DFT-PBE predicts that YTe [P-6m2] has an atomic volume of 29.5 A^3/atom. Measurements on YTe (Fm-3m) find a volume of 28.57 Å³/atom (diffraction).
DFT-PBEsol gives γ-CuTi-type TiAg (remark: doubtful) an average Fermi velocity of 2.571 10⁵ m/s.
DFT-PBE predicts that K4ZnAsP [R3m] has an E_form of -0.44 eV per atom.
PET-OMAD-S (machine-learned potential) gives cristobalite-like boron phosphate a VRH shear modulus G of 59.75 GPa, an E_VRH of 131.9 GPa, a single-crystal elastic constant C11 of 143.8 GPa, a single-crystal elastic constant C12 of -38.52 GPa, a single-crystal elastic constant C13 of 42.00 GPa and a single-crystal elastic constant C33 of 153.8 GPa.
RPBE predicts that C15 HfW2 [#227] has an atomic volume of 18.8 A^3/atom. In experiments on HfW2 (Fd-3m), the volume is 18.16 Å³/atom (diffraction).
DFT-PBEsol predicts that NiAs-type nickel antimonide has a bulk resistivity at room temperature of 8.9 μΩ cm.
DFT-PBEsol predicts that ZnO [F-43m] (at 6 GPa) has a bulk modulus of 173 GPa. Measurements on ZnO (wurtzite, P63mc) at ambient pressure find a bulk modulus of 142.4 GPa.
HSE06@PBE gives rock-salt MgSe [Fm-3m] a calculated direct band gap of 3.603 eV. Measurements on MgSe (zinc blende, F-43m) find a band gap of 4.05 eV (300 K).
DFT-PBEsol predicts that Pb3STe2 [#164] has a mh* (harmonic average over directions) of 0.104 m_e, a VRH shear modulus G of 28.10 GPa, an E_VRH of 70.80 GPa, a single-crystal elastic constant C11 of 85.37 GPa and a single-crystal elastic constant C12 of 25.24 GPa.
DFT-PBE gives GaInBP3 [#156] (remark: doubtful: the gap is so narrow that the bands may be inverted) an effective mass of electrons of 0.14 m_e.
DFT (LDA) gives BN (boron nitride) [#42] an atomic volume of 8.7 A^3/atom. Experiment gives BN (F-43m) a volume of 5.91 Å³/atom (diffraction).
MACE-MPA-0 (machine-learned potential) gives ZrSiC2 [#156] a VRH shear modulus G of 28.31 GPa, an E_VRH of 79.76 GPa, a single-crystal elastic constant C11 of 205.1 GPa, a single-crystal elastic constant C12 of 112.5 GPa, a single-crystal elastic constant C13 of 109.0 GPa and a single-crystal elastic constant C33 of 240.8 GPa.